Calculated properties

Within PW91, rutile CrO2 (P42/mnm, No. 136) is found to have a density of states N(E) averaged over approximately EF ± 0.2 eV of 0.213 states/eV per atom, a spin polarization ratio near the Fermi energy of 100 % and a largest atomic spin magnetic moment of 2.062 μ_B. HfCl4 (P2/c) was studied in rVV10, where its calculated E_gap equals 3.75 eV. Mg1 Na1 Sb1 (P4/nmm, No. 129) (biaxially strained by -2.4% in the (001) plane) was studied in DFT-PBE, where its atomic volume equals 26.9 Å³/atom. As measured, unstrained Mg1 Na1 Sb1 (P4/nmm) has a volume of 27.57 Å³/atom (diffraction). Within r2SCAN+rVV10, tetragonal BaO2 (remark: without LO-TO splitting) is found to have a top zone-centre optical mode of 914 cm-1. Experimentally, BaO2 (I4/mmm) has a highest zone-centre phonon of 843 cm⁻¹ (powder, Raman).